1. HfAl3 [Pm-3m], at 12 GPa: HISS computed Eg 0.00 eV; vs observed: HfAl3 (I4/mmm) at ambient pressure: band gap = 0 eV (metallic, no gap)
2. KNi2Se2 [I4/mmm], at 12 GPa: r2SCAN meta-GGA V/N 16.8 A^3/atom; vs observed: KNi2Se2 (I4/mmm) at ambient pressure: volume = 20.49 Å³/atom (300 K, diffraction)
3. Hg1 S2 Sn1 [R3m]: DFT-LDA formation enthalpy -0.30 eV per atom
4. Ba1 Ca2 O5 Sr2 [C2/m]: SCAN+rVV10 (remark: doubtful: it includes the strain energy of another functional's geometry) formation enthalpy -3.09 eV per atom
5. TaNb2W3C3 [P3m1]: WC (remark: doubtful: it includes the strain energy of another functional's geometry) formation enthalpy -0.35 eV per atom
6. ordered CdS0.5Se0.5 [P-4m2]: Stillinger-Weber (force field) V/N 26.2 A^3/atom
7. Nb1 V3 W2 [P3m1]: PET-MAD-S 1.6 (machine-learned potential) V/N 15.2 A^3/atom
8. ordered InAs0.25P0.75 [Pm-3m], -1% [110] uniaxial strain: HSE06 hybrid DFT (remark: doubtful: the k-mesh, or the interpolation on it, may be too coarse) DOS near EF (about ±0.2 eV) 0.350 states/eV per atom